DFT results

Within HSE06, diopside (CaMgSi2O6) in C2/c is found to have a computed lowest direct bandgap of 7.01 eV.
Within r²SCAN, HgZn2Se3 in Cc is found to have a computed lowest direct bandgap of 0.86 eV.
zinc aluminum sulfide (Zn2Al2S5) in #4 was studied in r2SCANh, where its computed lowest direct bandgap equals 4.38 eV, its density equals 3.07 g/cm3 and its formation energy ΔEcp relative to the most competing phases equals 15 meV atom⁻¹.
N8 Si5 Sr2 in #31 was studied in HSE06, where its computed lowest direct bandgap equals 4.50 eV and its computed band gap with SOC equals 4.46 eV. Measurements on it find an optical gap of 4.4 eV (approximate, reflection spectrum) and an optical gap of 4.68 eV (at an unstated temperature, by diffuse reflection, on a powder).
Within r²SCAN, B2 K1 O6 Ta1 in #31 is found to have a computed lowest direct bandgap of 4.47 eV.
Within r2SCANh, Sc4As2O9 in P1 is found to have a computed lowest direct bandgap of 4.13 eV, a computed band gap with SOC of 3.83 eV, a density of 3.73 g/cm3 and a formation energy ΔEcp relative to the most competing phases of 167 meV atom⁻¹.
Ag2 Hg1 S3 Se1 Si1 in #8 was studied in HSE06, where its computed lowest direct bandgap equals 1.54 eV, its density equals 5.50 g/cm3 and its formation energy ΔEcp relative to the most competing phases equals 26 meV atom⁻¹.
wurtzite MgTe was studied in HSE06, where its computed lowest direct bandgap equals 3.36 eV. Experimentally, it has a band gap of 3.49 eV (β, wurtzite, direct).